Simulation summary

- vanadium dioxide(B), +2% biaxial strain parallel to (100): GGA-PBE longest distance from O to its first shell of neighbours 2.068 Å, strain normal to the (100) plane -2.323 %
- In$_{5}$PAs$_{2}$Sb$_{2}$ [R3m, #160], (0001) plane strained biaxially by +2%, remaining dimensions unchanged: MACE-MPA-0 (machine-learned potential) energy relative to the unstrained cell 8.480 meV/atom, mean in-plane stress, positive in tension 2.071 GPa
- Pb$_{2}$HfZrO$_{6}$ (lead hafnium zirconium oxide) [R3m, #160], at p = 6 GPa: RPBE mean electron effective mass 0.34 m_e
- InBN$_{2}$ [P$\bar{6}$m2, #187]: rVV10 volume 15.0 Å³/atom
- ferroelectric sodium nitrite, +2% [010] uniaxial strain: GGA-PBE volume 14.1 Å³/atom; vs expt.: unstrained NaNO2 (Imm2): volume = 13.00 Å³/atom (30 K, diffraction)
- Cu$_{2}$InAlO$_{4}$ (copper indium aluminum oxide) [Imm2, #44]: GGA-PBEsol (remark: doubtful) hole mass (harmonic mean over directions) 3.200 m_e
- LiSi$_{2}$N$_{3}$ [Cmc2$_{1}$, #36]: GGA-PBEsol static dielectric constant 8.8
- intermetallic MnFeCo$_{3}$Ni$_{3}$ [P$\bar{4}$m2, #115], at p = 3 GPa: GGA-PBEsol volume 10.4 Å³/atom
- ordered Sn$_{0.25}$Ge$_{0.125}$Si$_{0.625}$ [Cmm2, #35]: r²SCAN (remark: doubtful) mean electron effective mass 0.13 m_e
- In3PAsSb [Cm]: GGA-PBE (remark: without LO-TO splitting) highest zone-center phonon frequency 288 cm-1
- BST50 (BaSrTi$_{2}$O$_{6}$) [R3m, #160], +2% biaxial strain parallel to (0001): HSEsol calculated band gap 3.64 eV; vs expt.: Ba0.5Sr0.5TiO3 (alloy, Pm-3m): optical gap = 3.2 eV (film, spin-coated at 8000 rpm on Si, annealed at 850 C, Tauc plot from reflectance)
- intermetallic Ti$_{2}$MoWFe$_{8}$ [P3m1, #156]: PET-OMat-S (machine-learned potential) elastic constant C44 67.08 GPa
- InGaScAlO$_{6}$ [Cm, #8], at p = 2.5 GPa: GGA-PBE longest distance from O to its first shell of neighbours 2.211 Å, change in volume -1.794 %
- WSeTe, 2D form, in-plane ε$_{xx}$ = ε$_{yy}$ = +2%: GGA-PBEsol mean distance to the nearest neighbour 2.606 Å, height between the outermost atoms 3.440 Å, shortest distance from W to its first shell of neighbours 2.553 Å, longest distance from W to its first shell of neighbours 2.713 Å
- BaHfAl4 [F-43m], +2% biaxial strain in the (111) plane, other dimensions held: MACE-MPA-0 (machine-learned potential) energy relative to the unstrained cell 8.511 meV/atom, mean in-plane stress, positive in tension 3.074 GPa
- In$_{2}$GaAlS$_{6}$ (indium gallium aluminum sulfide) [P$\bar{6}$m2, #187], at p = 1 GPa: GW (G0W0@PBE) (remark: doubtful: the step to a band edge, which was taken from another method's bands, may not hold here) calculated band gap 1.00 eV